DFT results

Sr2AuAs (strontium gold arsenide) in #166
functional: M06-SX
computed band gap: 0.8 eV

Ca4N2HCl in #166
functional: r²SCAN+D3(BJ)-ATM
computed band gap: 2.6 eV

Zr6AlO (zirconium aluminum oxide) in #148
functional: HSE06
computed band gap: 0.0 eV

Hf-Cu-Ni compound Hf2CuNi in #38, on the lattice of Hf2PtNi
functional: HSE06
computed band gap: 0.0 eV

6H-zinc sulfide, at 3 GPa
functional: HSE06
computed band gap: 3.5 eV
experimental value: ZnS (6H, P63mc) at ambient pressure: band gap 3.84 eV

ZnAl2O4 spinel in Fd-3m
functional: HSE06
computed band gap: 6.0 eV

CdAuSn in F-43m
functional: HSE06
computed band gap: 0.0 eV

AlGa2P2Sb in Cm, +2% biaxial strain in the (100) plane
functional: GW (G0W0 from HSE06)
computed band gap: 1.7 eV

Mo-Rh compound MoRh in #10, on the lattice of NbRh
functional: HSE06
computed band gap: 0.0 eV
experimental value: unstrained MoRh (phase not stated): band gap 0 eV (a metal, no gap)

VPtS3Se in #156
functional: LDA
computed band gap: 0.0 eV

tin disulfide in #166, +0.8% biaxial strain in the (0001) plane
functional: rev-vdW-DF2
computed band gap: 0.8 eV
experimental value: unstrained SnS2 (P-3m1): band gap 2.17 eV

Ag-Sn compound Ag5Sn in #189, -2% biaxial strain in the (0001) plane
functional: HSE06
computed band gap: 0.0 eV

AgZn3InS5 (silver zinc indium sulfide) in #1, at 4 GPa
functional: TM
computed band gap: 1.6 eV

In2C3N6 in #12, on the lattice of Y2C3N6
functional: DD-RSH-CAM+SOC
computed band gap: 2.0 eV

ScBiS3 (scandium bismuth sulfide) in #161, +1.6% uniaxial strain along [1-100], other dimensions held
functional: rVV10
computed band gap: 1.6 eV

ordered MgNi2As0.5P1.5 in #38, +5.4% shear strain between [100] and [001]
functional: HSE06
computed band gap: 0.0 eV

Ba-Sr-Mg compound BaSrMg in #74
functional: HSE06
computed band gap: 0.0 eV

AgIn4AlSe8 in P-42m
functional: CAM-B3LYP
computed band gap: 3.9 eV

chalcopyrite zinc germanium arsenide
functional: PBEsol
computed band gap: 0.2 eV
experimental value: band gap 1.15 eV (chalcopyrite, at Γ)

ordered Sn0.2Ge0.7Si0.1 in #1
functional: PBEsol
computed band gap: 0.0 eV

ZrTe2S6 in #12, -3% biaxial strain in the (001) plane
functional: r²SCAN0
computed band gap: 2.0 eV

Cu3Au-type NbIr3, +1.5% biaxial strain in the (001) plane
functional: r²SCAN
computed band gap: 0.0 eV

Sc-Cu-Pd compound Sc2CuPd in #225, on the lattice of Sc2PtPd
functional: HSE06
computed band gap: 0.0 eV

BaSe3 in P-421m
functional: optB88-vdW
computed band gap: 1.0 eV
experimental value: band gap 1.6 eV (powder, optical absorption edge)

ordered CdSiP0.5Sb0.5As in #5
functional: r²SCAN
computed band gap: 0.9 eV

InGaS3 (indium gallium sulfide) in #36, -1.5% biaxial strain in the (010) plane
functional: HSE06+D3
remark: doubtful: the cell isn't fully relaxed
computed band gap: 3.1 eV
experimental value: unstrained InGaS3 (P61): band gap 2.73 eV (imaging spectroscopic ellipsometry)

Ba3Zn3AsP2H3 in R3
functional: HSE06
computed band gap: 2.1 eV

ordered Ba0.5Ca0.5MoN in #115
functional: HSE06
computed band gap: 0.0 eV

Rh2Sb (rhodium antimonide) in #225
functional: HSE06
computed band gap: 0.0 eV

Sr-Ag-Ga compound SrAg2Ga in #166, -1.6% uniaxial strain along [1-100]
functional: r²SCAN+D3(BJ)-ATM
computed band gap: 0.0 eV

HfWN in P31m
functional: HSEsol
computed band gap: 0.0 eV

Fe5Si in Cmmm
functional: PBEsol
remark: doubtful: it relaxed to a cell whose proportions differ from the given one's by over 8%
computed band gap: 0.0 eV